formula  symmetry  case  method  remark  result  measured
CoHfO$_{3}$  No. 161  -  PBE  -  volume 11.5 Å³/atom  -
AuCu2AsS4  P-42m  -  PET-MAD-S 1.6 (machine-learned potential)  without LO-TO splitting  highest zone-center phonon 316 cm-1  -
Hf9W4S  P63/mmc  +1% biaxial strain in the (0001) plane  PBEsol  -  volume 19.6 Å³/atom  -
Sr3ZrSn2O9  Cmmm  -  r²SCAN  -  formation energy -2.87 eV/atom  -
Ag2Co7Sn2Bi  P3m1  -  SevenNet-0 (machine-learned potential)  -  formation energy 0.29 eV/atom  -
SnSiO$_{4}$  No. 3  -  rigid-ion Morse (force field)  -  lowest optical phonon at the zone centre (negative if imaginary) 23.73 cm⁻¹  -
RuCoNi$_{2}$Al$_{4}$  No. 166  -  r²SCAN  -  computed band gap 0.00 eV  -
zirconium ditelluride (ZrTe$_{2}$)  No. 194  -  LDA  -  bulk modulus 35 GPa  -
Tl$_{2}$Fe$_{2}$Ge$_{2}$O$_{7}$  No. 40  -  PBE+U  -  volume 16.3 Å³/atom  -
ScInGaN$_{3}$  No. 156  +1.5% [1$\bar{1}$00] uniaxial strain  PBEsol  -  computed smallest direct gap 0.820 eV  -
Sc$_{3}$InN$_{4}$  No. 123  +1% [100] uniaxial strain  LAK  -  computed band gap 0.90 eV  -
MgZn$_{2}$O$_{3}$  No. 186  +0.8% [1$\bar{1}$00] uniaxial strain  PBEsol  -  computed band gap 1.28 eV  MgZn2O3 (alloy, P63mc): band gap 3.99 eV (film, optical transmission)